First-principles data

According to DFT (PBEsol), wurtzite GaP (P63mc) has a directionally averaged lattice thermal conductivity κL at room temperature of 109.0 W/m·K, a lattice thermal conductivity perpendicular to the c axis at room temperature of 110.3 W/m·K, a phonon thermal conductivity along the c-axis at room temperature of 106.3 W/m·K and an average κL at room temperature (isotopically pure) of 120.5 W/m·K. In experiments on GaP (F-43m), the thermal conductivity is 100 W/(m K) (300 K) and the thermal conductivity is 0.77 W/(cm K) (300 K, n-type). In experiments on GaP (zincblende, F-43m), the thermal conductivity is 0.8 W/(cm K) (300 K).